Computed values

Task: estimate the HISS result for ordered GaP0.125As0.875 (space group P2, #3).
Answer: calculated largest eigenvalue gap in the neighborhood of the Fermi level 1.902 eV and calculated E_gap (HOMO-LUMO) 1.902 eV

Task: estimate the PBEsol result for a (110)-oriented surface of VTiO4 (space group Pmc2_1, #26) (10.4 Å slab).
Answer: valence band maximum below the vacuum level 5.27 eV

Task: estimate the HSE06 result for HfFeMnSi2 (space group I-4m2, #119).
Answer: magnetic moment 1.03 μB per atom

Task: estimate the PBEsol+SOC result for a (100)-oriented surface of InScLa (space group P4/nmm, #129) (9.4 Å slab) (remark: doubtful: the cells may differ in a second way, such as a distortion that only some of them made, so their differences needn't come from the stated change).
Answer: mean density of states in a window of roughly ±0.2 eV centred on EF 1.474 states/eV per atom

Task: estimate the LDA result for neutral As(i) in Al3In4AsSb6 (space group Cm, #8) (supercell of 42 atoms) (remark: doubtful).
Answer: net spin magnetic moment per cell 0.084 Bohr magnetons and maximum site-projected spin moment 0.016 Bohr magnetons

Q: What does MACE-MPA-0 (machine-learned potential) give for SnGe3Si3 (space group R3m, #160)?
A: The formation energy per atom is 0.07 eV/atom.

Task: estimate the PBEsol result for a (10-10)-oriented surface of InCoSc3 (space group P6_3/mmc, #194) (17.7 Å slab).
Answer: surface formation energy 1.04 J/m^2

Task: estimate the PBEsol result for Cd(Ni) in ilmenite TiNiO3 (1 out of 8) (remark: not the ground state).
Answer: calculated largest eigenvalue gap in the neighborhood of the Fermi level 0.888 eV and calculated E_gap (HOMO-LUMO) 0.888 eV

Q: What does r2SCAN+D3(BJ) give for the (110) surface of MgScCu2 (space group Fm-3m) (4.5 Å film)?
A: The mean density of states in a window of roughly ±0.2 eV centred on EF is 1.014 states/eV per atom.

Task: estimate the PET-OMat-S+D3(BJ) (machine-learned potential) result for a sheet of ZrF4 (space group Ccce) (3 layers).
Answer: energy of cleavage 0.26 J/m^2

Q: What does HSE06 give for Fe(In) in hexagonal InYO3 (space group P6_3cm, #185) (1 out of 6)?
A: The calculated largest eigenvalue gap in the neighborhood of the Fermi level is 3.236 eV, the calculated E_gap (HOMO-LUMO) is 3.236 eV, the net spin magnetic moment per cell is 5 Bohr magnetons and the maximum site-projected spin moment is 4.105 Bohr magnetons.
As measured, undoped InYO3 (P63cm) has a band gap of 3.8 eV (powder, diffuse reflectance edge).

Task: estimate the HISS result for Ag3Pd (space group P6_3/mmc, #194).
Answer: mean density of states in a window of roughly ±0.4 eV centred on EF 0.210 states/eV per atom

Q: What does r²SCAN give for the (110) surface of Ti4RhCo (space group P4/mmm) (8.5 Å film)?
A: The average nearest-neighbor distance ⟨dNN⟩ is 2.523 Å, the extent of the slab's atomic coordinates along the surface normal is 6.399 Å and the closest atom–atom distance is 2.455 Å.

Task: estimate the HISS result for GaPOS3 (space group P1, #1).
Answer: calculated largest eigenvalue gap in the neighborhood of the Fermi level 4.774 eV, calculated E_gap (HOMO-LUMO) 4.774 eV, Hill-averaged shear modulus GH 21.49 GPa, Hill Young's modulus EH 51.76 GPa and ν (Hill average) 0.204

Q: What does HSE06 give for a (010)-oriented surface of HgCd2O3 (space group Imm2, #44) (16.2 Å slab)?
A: The calculated Eg is 0.78 eV.

Q: What does PBEsol give for Y5LaP2As4 (space group C2/m, #12)?
A: The mean atomic volume is 23.9 Å^3/atom.